compound & space group & system & measured & method & remark & result \\
\hline
calcium fluoride phosphate & P6_3/m & - & volume = 12.55 Å³/atom (diffraction) & rVV10 & - & atomic volume 12.7 Å³/atom \\
lanthanum oxybromide & P4/nmm & - & band gap = 5.35 eV (powder, diffuse reflectance) & revTPSS & - & computed VBM–CBM gap 3.84 eV \\
AlB2-type YB2 & P6/mmm & - & volume = 12.12 Å³/atom (diffraction) & PET-OMat (a learned potential that was trained on PBE), at its own relaxed structure and not DFT's & - & atomic volume 12.1 Å³/atom \\
spinel cobalt chromite & Fd-3m & structure from r2SCAN with a Hubbard U correction & - & DFT (PBEsol) & on the structure from r²SCAN+U, of the electrons alone, at long wavelengths & real part of the refractive index 3.98; Δn 0.000 \\
BaYb2CuO5 & Pnma & - & - & r2SCAN+U & - & E_form -2.84 eV atom⁻¹ \\
SiP2O7 & Pa-3 & - & a = 7.48 Å (K6_1 type) & DFT-LDA & - & lattice constant a 7.624 Å \\
beta-K2SO4-type thallium(I) selenate & - & - & a = 7.939, b = 6.084, c = 10.965 Å (diffraction, on the paper's own axes) & B3LYP & it relaxed far from the starting structure & lattice constant a 8.371 Å; lattice constant b 6.037 Å; lattice parameter c 11.874 Å \\
hafnium indium carbide MAX phase & - & - & - & revPBE+D3 & - & E_form -0.76 eV atom⁻¹ \\